Computed values

Calculations on BeZnSe2 in Pmn21 with HISS yield a calculated band-gap energy of 3.72 eV.

With HSE06, we obtain for orthorhombic Co1 Rh2 Ru2 in Immm a calculated band-gap energy of 0.00 eV.

Calculations on monoclinic Ge1 Ru5 in P2/m (+2% uniaxial deformation along [010], cell otherwise fixed) with HSE06 yield a calculated band-gap energy of 0.00 eV.

Calculations on tetragonal Ca1 Ge1 H1 Ni1 in P4/nmm with rev-vdW-DF2 yield a calculated band-gap energy of 0.00 eV.

With HSE06, we obtain for tetragonal Sn1 Ti2 V1 in P4/mmm (using the Ti2TaSn cell parameters) a calculated band-gap energy of 0.00 eV.

With HSE12s, we obtain for tetragonal Ag1 Pt2 Sc1 in I4/mmm (using the ScPt2Zn cell parameters) a calculated band-gap energy of 0.00 eV.

With BEEF-vdW, we obtain for Heusler GdPd2In (biaxially strained by +2% in the (001) plane) a calculated band-gap energy of 0.00 eV.

Calculations on tetragonal Na1 O2 Sc1 in I-42d with HISS yield a calculated band-gap energy of 6.28 eV.

Calculations on CsCl-type CoSi in Pm-3m with HSEsol yield a calculated band-gap energy of 0.00 eV.

Calculations on K2NiF4-type Ba2ZrO4 with rMGGAC yield a calculated band-gap energy of 3.74 eV.

Calculations on monoclinic As1 Hg1 I3 Zn2 in Pm (biaxially strained by +2.4% in the (010) plane, cell otherwise fixed) with HSE06 yield a calculated band-gap energy of 1.60 eV.

With HSE06, we obtain for L21 TiCu2Al (-1.5% [110] uniaxial strain) a calculated band-gap energy of 0.00 eV.

With DSH, we obtain for tetragonal Br1 Cs2 I1 Na2 O1 in I4mm a calculated band-gap energy of 4.64 eV.

With PBEsol, we obtain for tetragonal Co4 Pd1 Pt3 in I4/mmm a calculated band-gap energy of 0.00 eV.

Experiment gives InP (P63mc) a band gap of 1.42 eV (nanostructure, 300 K, photoluminescence). With HSE06, we obtain for wurtzite InP in P63mc (under +1.5% shear between [11-20] and [0001]) a calculated band-gap energy of 1.42 eV.

Calculations on AlZn3 in R-3m with rMS-RPBEl yield a calculated band-gap energy of 0.00 eV.

Calculations on hexagonal C3 Ca3 Se1 in P-6m2 (-2.25% [0001] uniaxial strain) with B3LYP yield a calculated band-gap energy of 2.46 eV.

Calculations on LuTaN2O in Pmc21 with AM05 yield a calculated band-gap energy of 1.47 eV.

Calculations on tetragonal Ba1 Cd2 Sb1 in P4mm (using the BaIn2Sb cell parameters) with r2SCAN yield a calculated band-gap energy of 0.00 eV.

Calculations on tetragonal C1 Ti1 V1 in I-42d with HSE06 yield a calculated band-gap energy of 0.00 eV.

Calculations on hexagonal C3 N1 Sc5 in P63mc (under +3% shear between [0001] and [1-100]) with HSE06 yield a calculated band-gap energy of 0.66 eV.

With rev-vdW-DF2, we obtain for VGe2W3 in P4/mmm a calculated band-gap energy of 0.00 eV.

With SCAN, we obtain for TaMoPt6 in P-6m2 a calculated band-gap energy of 0.00 eV.

Calculations on orthorhombic Ga2 In1 La1 Zn1 in Imm2 (using the LaAuInGa2 cell parameters) with HSE06 yield a calculated band-gap energy of 0.00 eV.